* CaRu2GeAs (I4mm): PBEsol+DMFT largest paramagnetic-state d-shell local moment at long times 0.062 μB, largest equal-time local magnetic moment of any d shell 1.431 μB, QP mass enhancement 1.123
* GaS (R-3m): DFT-LDA calculated minimum vertical band gap 1.428 eV; vs experimental value: GaS (3-layer polytype, R-3m): band gap = 2.55 eV (film, room-temperature photoluminescence)